Calculated properties

trigonal ordered In0.5Ga0.5S0.25Se0.75 (P3m1) (+1.5% uniaxial strain along [1-100]) was studied in DFT-LDA, where its calculated band-gap energy equals 0.17 eV.
InAgCu2 (P-3m1) was studied in WC, where its calculated band-gap energy equals 0.00 eV.
Within HSE, NaLiMn2Te4 (Pm) is found to have a calculated band-gap energy of 0.00 eV.
Within GGA-PBE, orthorhombic SrPtIn2 (Cmcm) (+1.5% shear strain between [001] and [100]) is found to have a calculated band-gap energy of 0.00 eV.
AlF3 (Pm-3m) was studied in DFT-LDA, where its calculated band-gap energy equals 7.75 eV. When AlF3 (R-3c) is measured, the band gap is 11.0 eV (approximate value).
CoNiSi2 (Pmm2) (+4.5% shear strain between [001] and [010]) was studied in r²SCAN, where its calculated band-gap energy equals 0.00 eV.
orthorhombic TiMo3S4Se4 (Pmm2) was studied in r²SCAN+rVV10, where its calculated band-gap energy equals 0.00 eV.
trigonal Al3P2As (P3m1) (on the lattice of Ga3P2As) was studied in GGA-PBE, where its calculated band-gap energy equals 1.30 eV.
CuPt-ordered GaP0.5As0.5 (R3m) was studied in HSE, where its calculated band-gap energy equals 1.61 eV. As measured, GaP0.5As0.5 (alloy, F-43m) has a band gap of 2.0 eV (300 K).
Within GGA-PBEsol, orthorhombic WNiSi (Amm2) (+3% shear strain between [010] and [100]) is found to have a calculated band-gap energy of 0.00 eV.
MgS (P63mc) (-2.25% biaxial strain in the (11-20) plane, other dimensions held) was studied in HSE, where its calculated band-gap energy equals 4.75 eV.
thortveitite-type In2Ge2O7 (C2/m) (at 10 GPa) was studied in GGA-PBE, where its calculated band-gap energy equals 2.29 eV. Experiment gives In2Ge2O7 (C2/m) at ambient pressure a band gap of 4.43 eV.
Na3AsS4 (P-43m) was studied in HSE06@PBE, where its calculated band-gap energy equals 3.89 eV.
Within HSE, zinc-blende Si0.5Ge0.5 is found to have a calculated band-gap energy of 1.15 eV. Experimentally, Si0.5Ge0.5 (alloy, amorphous) has an optical gap of 1.45 eV (film, hydrogenated a-Si,Ge:H, about 50 at.% Ge, glow discharge, Tauc plot).
LaYO3 (P-3m1) was studied in HSE06@PBE, where its calculated band-gap energy equals 5.68 eV.
Zr2CN (P3m1) was studied in r²SCAN+rVV10, where its calculated band-gap energy equals 0.00 eV.
Within HSE, Ga5PAs4 (R3m) is found to have a calculated band-gap energy of 1.59 eV. When Ga5PAs4 (alloy, F-43m) is measured, the band gap is 1.62 eV (300 K).
Within GW (G0W0 from PBE), Cu2GaAlO4 (P2/m) is found to have a calculated band-gap energy of 2.40 eV. Measurements on CuAl0.5Ga0.5O2 (alloy, R-3m) find a band gap of 2.84 eV (optical absorption).
NbMo2CrN4 (P2/m) (-1.5% biaxial strain in the (100) plane) was studied in DFT-LDA, where its calculated band-gap energy equals 0.00 eV.
Within GGA-PBEsol, orthorhombic HfZrNbN3 (Imm2) (+1% uniaxial strain along [100]) is found to have a calculated band-gap energy of 0.00 eV.
cubic ScInSn (F-43m) was studied in GGA-PBE, where its calculated band-gap energy equals 0.00 eV.
Within optB88-vdW, orthorhombic Co2Pt3PdNi2 (Pmm2) is found to have a calculated band-gap energy of 0.00 eV.
Within GGA-PBE, a two-dimensional structure of SnPtSe4 (+2.4% biaxial strain in its plane) is found to have a calculated band-gap energy of 1.00 eV.
Within rev-vdW-DF2, orthorhombic VWN2 (Pmn21) (+1.5% biaxial strain in the (001) plane) is found to have a calculated band-gap energy of 0.00 eV.